DFT results

AgInGeSe4 (space group I-4) by PET-OMat-S (machine-learned potential) → lattice thermal conductivity at room temperature, averaged over x, y and z 1.905 W/mK, in-plane (⊥ c) lattice thermal conductivity at room temperature 1.872 W/mK, c-axis component of the lattice thermal conductivity tensor at room temperature 1.970 W/mK, direction-averaged lattice contribution to the thermal conductivity at room temperature with every element isotopically pure 1.916 W/mK
Bi3Sb2S (space group P-3m1, #164) by PET-MAD-S 1.6 (machine-learned potential) → incompressibility 62 GPa
ZnMgCdSSe2 (space group Cc, #9) by HSE06 → calculated band gap Eg 2.62 eV
RbKI2O6 (space group Pm, #6) by MACE-MPA-0 (machine-learned potential) → largest normal-mode wavenumber at the simulation cell's Brillouin-zone center 765.1 cm^-1
cupric oxide (space group P4_2/mmc, #131) by PBEsol → mean density of states in a window of roughly ±0.2 eV centred on EF 0.543 states/eV per atom, average vF 3.077 10⁵ m/s, modulus of rigidity (Hill average) 22.33 GPa, E_Hill 64.13 GPa, elastic stiffness constant C11 222.2 GPa, elastic stiffness constant C12 91.91 GPa [measured: CuO (C2/c): shear modulus = 47 GPa (polycrystal, measured elastic data extrapolated to full density), Young's modulus = 125 GPa (polycrystal, measured elastic data extrapolated to full density)]
α-lead(II) oxide, uniaxial strain ε = -3% along [001] by rev-vdW-DF2 (remark: without LO-TO splitting) → highest optical phonon frequency at Γ 391 cm^-1
Sc4Sb2AsTe (space group Cmmm, #65) by PET-OMat-S (machine-learned potential) → heat of formation -1.11 eV/atom
Zn2Ag4Si2Se7S (space group P1, #1) by PBEsol → CBM effective mass 0.11 m0
Fe4Nb (space group I4/mmm, #139) by SCAN (remark: doubtful: it includes the strain energy of another functional's geometry) → heat of formation -0.01 eV/atom
Zn2Pd3Mg3 (space group Immm, #71) by mBEEF → volume 15.2 A^3/atom
TaMoIrPt (space group Pmmm) by MACE-MPA-0 (machine-learned potential) (remark: without LO-TO splitting) → highest optical phonon frequency at Γ 174 cm^-1
W4TiC5 (space group P-6m2) by r²SCAN → volume 10.5 A^3/atom